{"compound": "Ta3WMo2", "space_group": "Amm2, #38", "method": "DFT (r2SCAN)", "density of states within about 0.2 eV of the Fermi level [states/eV per atom]": 0.667}
{"compound": "alpha-GeSe", "space_group": "Pnma", "measured": "volume = 22.57 Å³/atom (diffraction)", "method": "DFT (LDA)", "volume [Å³/atom]": 21.4}
{"compound": "InB2PAs2", "space_group": "P3m1, #156", "method": "DFT-PBEsol", "density of states within about 0.4 eV of the Fermi level [states/eV per atom]": 0.139}
{"compound": "Ag5Pb2O6", "space_group": "P-31m, #162", "system": "Sn-on-Pb substitution (Sn_Pb), 1/4 substitution", "method": "DFT (LDA)", "remark": "doubtful: it includes the strain energy of another functional's geometry", "substitution energy [eV]": -1.82}
{"compound": "In2ScN3", "space_group": "Cmc2_1, #36", "system": "neutral vacancy on the Sc sublattice (V_Sc), cell size N_atoms = 24", "method": "DFT (r2SCAN)", "net spin moment of the cell [μB]": 3, "largest spin moment on one atom [μB]": 0.629}
{"compound": "NaBiTe2(11-20) slab", "space_group": "R-3m, #166", "system": "slab thickness = 9.0 Å", "method": "DFT (r2SCAN)", "ionization energy [eV]": 5.09}
{"compound": "Zr4CAs4(100) slab", "space_group": "I4/mmm, #139", "system": "slab thickness = 7.0 Å", "method": "DFT-PBEsol", "surface energy [J/m2]": 0.78}
{"compound": "ordered Cd0.5Zn0.5O(11-20) slab", "space_group": "R3m, #160", "system": "slab thickness = 6.9 Å", "method": "DFT-PBE", "ionization energy [eV]": 5.73}
{"compound": "HfTiGe2Si2(100) slab", "space_group": "C2, #5", "system": "slab thickness = 6.6 Å", "method": "DFT-PBE", "density of states within about 0.2 eV of the Fermi level [states/eV per atom]": 0.596}
{"compound": "CdZnSe2", "space_group": "R3m", "system": "(11-20) surface, 8.4 Å film", "method": "DFT (LDA)", "ionization energy [eV]": 5.84}
{"compound": "wurtzite indium(III) nitride", "space_group": "P6_3mc, #186", "system": "Ge-on-In substitution (Ge_In), 1/18 substitution", "method": "DFT-PBE", "remark": "doubtful: it includes the strain energy of another functional's geometry", "substitution energy [eV]": -0.19}
{"compound": "In2Al2N3As", "space_group": "Cm, #8", "method": "DFT-PBEsol", "energy of formation [eV/atom]": -0.44}
{"compound": "ordered Si0.5Ge0.5(11-20) slab", "space_group": "P3m1, #156", "system": "slab thickness 6.0 Å, H-passivated", "method": "DFT (LDA)", "theoretical smallest direct gap [eV]": 1.358}
{"compound": "Ga3Al4P7", "space_group": "R3m", "system": "Zn substituting for Ga (site 3 of 3), 1 in 9", "method": "DFT (r2SCAN)", "substitution energy [eV]": 1.20}
{"compound": "Pt5SSe5Te4", "space_group": "Cm", "method": "DFT-PBE", "density of states within about 0.4 eV of the Fermi level [states/eV per atom]": 0.297}
{"compound": "scandium sesquitelluride", "space_group": "R-3m, #166", "system": "two-dimensional structure, 1-layer-thick film", "method": "DFT (LDA)", "ionization energy [eV]": 5.28}
{"compound": "ordered PbTe0.5Se0.5", "space_group": "P4/mmm, #123", "method": "DFT-PBE", "volume [Å³/atom]": 32.9}
{"compound": "ordered InP0.25As0.75", "space_group": "R3m, #160", "system": "S-on-As substitution (S_As) (site 1 of 3), 1/12 substitution", "method": "DFT (r2SCAN)", "lattice constant a [Å]": 4.297, "lattice constant c [Å]": 41.91, "mean distance from the doped site to its 4 nearest neighbours [Å]": 2.663, "change in volume per atom [%]": 0.523}
{"compound": "Ba2LaNbO6", "space_group": "C2/m, #12", "system": "Ti-on-La substitution (Ti_La), 1/4 substitution", "method": "vdW-DF", "net spin moment of the cell [μB]": 0.971, "largest spin moment on one atom [μB]": 0.602}
{"compound": "face-centered cubic platinum", "system": "neutral N interstitial defect (N_i), cell size N_atoms = 27", "method": "DFT (r2SCAN)", "remark": "doubtful", "density of states within about 0.4 eV of the Fermi level [states/eV per atom]": 1.270}
{"compound": "ZrSi2", "space_group": "Cmcm", "system": "neutral Zr vacancy, 30-atom cell, Si-rich", "method": "WC", "remark": "doubtful: it includes the strain energy of another functional's geometry", "defect formation energy [eV]": 1.78}
{"compound": "L12 PtNi3", "space_group": "Pm-3m", "system": "(111) surface, 6.3 Å film", "method": "DFT-PBE", "net moment [μB/atom]": 0.69}
{"compound": "Ta2HfSi6(001) slab", "space_group": "C222, #21", "system": "slab thickness = 19.9 Å", "method": "DFT-PBE", "theoretical band gap [eV]": 0.00}
{"compound": "InAlO3", "space_group": "Cm, #8", "method": "DFT (r2SCAN)", "remark": "doubtful: it includes the strain energy of another functional's geometry", "energy of formation [eV/atom]": -2.44}